Calculated properties

orthorhombic Ca3GeO (Imma) | LDA (remark: doubtful: the gap is so narrow that the bands may be crossed or inverted) | theoretical Eg: 0.0 eV; vs measured: band gap = 0.8 eV (powder, diffuse reflectance)
Ca2La4CoNi3 (Cm), +2% biaxial strain in the (001) plane, other dimensions held | PET-OMat-S (machine-learned potential) (remark: without LO-TO splitting) | highest phonon wavenumber at q = 0 (without LO–TO splitting): 150 cm^-1
HfNiP (P-6m2) | r²SCAN (remark: without LO-TO splitting) | highest phonon wavenumber at q = 0 (without LO–TO splitting): 451 cm^-1
tetragonal TaWRu3Co3 (P4mm) | r²SCAN | average volume per atom: 13 Å³/atom